Task: estimate the PET-MAD-S 1.6 (machine-learned potential) result for F7KSc2 (space group Cmmm).
Answer: average volume per atom 14.0 Å3/atom

Q: What does r²SCANh give for GaIn2N5Y2 (space group R-3m)?
A: The average volume per atom is 12.6 Å3/atom.

Q: What does r2SCAN give for As2BaIrRu (space group I-4m2)?
A: The average volume per atom is 21.6 Å3/atom.

Q: What does r2SCAN give for monoclinic ScOF (space group P21/c)?
A: The average volume per atom is 11.4 Å3/atom.
As measured, ScOF (P21/c) has a volume of 11.46 Å³/atom (diffraction).

Task: estimate the r2SCAN result for YGa2AlAs4 (space group I-42m).
Answer: average volume per atom 25.5 Å3/atom

Q: What does PET-OMat-S (machine-learned potential) give for Ag5Si (space group Amm2)?
A: The average volume per atom is 17.2 Å3/atom.

Task: estimate the r2SCAN result for InAsS (space group P21/m) (+1.6% uniaxial strain along [100]).
Answer: average volume per atom 22.4 Å3/atom

Q: What does GAM give for LaYSb (space group P4/nmm)?
A: The average volume per atom is 32.3 Å3/atom.

Task: estimate the PBEsol result for KIBr2 (space group P63/mmc).
Answer: average volume per atom 48.1 Å3/atom

Task: estimate the PBEsol result for GeSiSnSr2 (space group Pm).
Answer: average volume per atom 26.7 Å3/atom

Task: estimate the r²SCAN+rVV10 result for MnPd2 (space group C2/m) (remark: not the ground state).
Answer: average volume per atom 14.8 Å3/atom

Task: estimate the SCAN+rVV10 result for AgNi2Sn (space group P4/mmm).
Answer: average volume per atom 14.1 Å3/atom

Q: What does rev-vdW-DF2 give for GeSe4Sn (space group I-4) (remark: doubtful: it relaxed to a cell whose proportions differ from the given one's by over 8%)?
A: The average volume per atom is 29.4 Å3/atom.

Q: What does LDA give for BaBiMg2Sb (space group P3m1)?
A: The average volume per atom is 31.5 Å3/atom.

Q: What does r2SCAN give for Li2Se4SnTh (space group P2/m)?
A: The average volume per atom is 25.1 Å3/atom.

Q: What does HSE06 give for In3Al2GaSb6 (space group P31m)?
A: The average volume per atom is 32.0 Å3/atom.

Task: estimate the r2SCAN result for AgCCo3 (space group Pm-3m) (remark: doubtful).
Answer: average volume per atom 11.3 Å3/atom

Q: What does HSE12 give for Ag3O4Sb (space group P-43n) (uniaxial [110] strain of -2%)?
A: The average volume per atom is 15.7 Å3/atom.

Task: estimate the r2SCAN result for Cl6CsIrNaRb (space group F-43m).
Answer: average volume per atom 26.8 Å3/atom

Q: What does r²SCAN+D3(BJ) give for Al2La2O2SSe3 (space group Pmc21)?
A: The average volume per atom is 19.3 Å3/atom.

Task: estimate the optB86b-vdW result for CaCuSi3 (space group I4mm).
Answer: average volume per atom 17.0 Å3/atom

Q: What does HSE06 give for As3GaIn3P (space group Pmm2)?
A: The average volume per atom is 26.3 Å3/atom.

Task: estimate the PET-OMAD-S (machine-learned potential) result for chalcopyrite CuInSe2 (space group I-42d).
Answer: average volume per atom 24.1 Å3/atom
As measured, it has a volume of 24.26 Å³/atom (diffraction).

Task: estimate the r2SCAN result for wurtzite CdSe (space group P63mc) (uniaxial [11-20] strain of +1.5%).
Answer: average volume per atom 29.0 Å3/atom
Measurements on unstrained CdSe (P63mc) find a volume of 28.05 Å³/atom (diffraction).

Task: estimate the MACE-MPA-0 (machine-learned potential) result for CrIrTa2 (space group P4/mmm) (pressurized to 8 GPa).
Answer: average volume per atom 14.9 Å3/atom

Q: What does r²SCAN+rVV10 give for ZrMo2O8 (space group C2/c) (-2.25% uniaxial strain along [001])?
A: The average volume per atom is 12.7 Å3/atom.
In experiments on unstrained ZrMo2O8 (C2/c), the volume is 13.00 Å³/atom (diffraction).

Q: What does HSE06 give for MnSbO2I (space group P21/m) (remark: not the ground state)?
A: The average volume per atom is 21.8 Å3/atom.

Q: What does LDA give for BeSeTeZn (space group P3m1) (pressurized to 1.5 GPa)?
A: The average volume per atom is 20.9 Å3/atom.

Q: What does OFR2 give for AsScTeY (space group R3m)?
A: The average volume per atom is 24.3 Å3/atom.

Q: What does r2SCAN give for Sc2Te3 (space group C2/c)?
A: The average volume per atom is 30.3 Å3/atom.
In experiments on Sc2Te3 (Fddd), the volume is 29.41 Å³/atom (298 K, diffraction).

Task: estimate the LDA result for Zr2PtNiGe2 (space group R3m).
Answer: average volume per atom 17.5 Å3/atom

Task: estimate the r²SCAN+SOC result for Ta3Tl (space group P4/mmm).
Answer: average volume per atom 18.8 Å3/atom